Crystal; Space group; System; observed; Theory; Mean atomic volume [A^3/atom]
Nb13B2N5; P3; -; -; DFT (r2SCAN); 13.5
Cs3FeI3Br2F; Pc; -; -; hybrid DFT (HSE06); 42.0
ZrC2N4; Pca2_1; -; -; r2SCAN+rVV10; 9.5
CuHg3AlO5; P2_1; -; -; r2SCAN+rVV10; 14.4
Mn2GeC; P6_3/mmc; -; -; DFT (r2SCAN); 11.2
HgNiO3; R-3c; -; -; DFT (r2SCAN); 10.4
TaCo2As3; Pmn2_1; -; -; r2SCAN+rVV10; 14.5
Sr2MnOS3; P1; -; -; DFT (r2SCAN); 22.9
Cr2W2N3; P-3m1; -; -; DFT (r2SCAN); 10.3
AgGeF3; P1; -; -; DFT (r2SCAN); 14.5
BaFe6O10; F23; -; -; r2SCAN+U; 15.6
RhZrSbSe5; P6_3mc; -; -; r2SCAN+rVV10; 23.4
DyCrTeO6; P-31c; -; -; r2SCAN+U; 12.2
LaScC2; C2/m; -; -; r2SCAN+rVV10; 19.0
Ni3SnTe4; P6_3/mmc; -; -; r2SCAN+rVV10; 21.4
PtSeO5; P3; -; -; r2SCAN+rVV10; 13.2
Co4Pd6Pt4Zn; I4/mmm; -; -; DFT (PBEsol); 13.5
Sr2VO4F; P21/c; -; -; DFT (r2SCAN); 16.1
Sr2Cu3Co2N3; Cmcm; -; -; DFT (r2SCAN); 14.6
BaYZrPdAu; P4/nmm; -; -; DFT (r2SCAN); 25.9
CoVWN4; I-4; -; -; DFT (r2SCAN); 13.0
Li2Ba2Mn6P4OSe2; I4/mmm; -; -; DFT (r2SCAN); 19.5
ZrAuIn; F-43m; -; -; DFT (r2SCAN); 22.5
Mg4Co8Si16O39ClF9; P1; -; -; r2SCAN+U+rVV10; 13.7
Ru2AgP3; Pm; -; -; r2SCAN+rVV10; 14.7
Gd4O5; P-3m1; -; -; DFT (r2SCAN); 16.6
BeGa2GeN4; C2221; -; -; DFT (r2SCAN); 10.7
Zn3ZrS5; P31m; -; -; r2SCAN+rVV10; 20.5
TaGe9; Cmcm; -; -; DFT (r2SCAN); 21.9
cubic hafnium(IV) nitride; -; no spin; Hf3N4 (I-43d): volume = 10.75 Å³/atom (diffraction); DFT (r2SCAN); 10.8
MgGe(BO3)2; R-3; -; -; DFT (r2SCAN); 8.7
CaAlGe3; P-3m1; -; -; DFT (r2SCAN); 22.5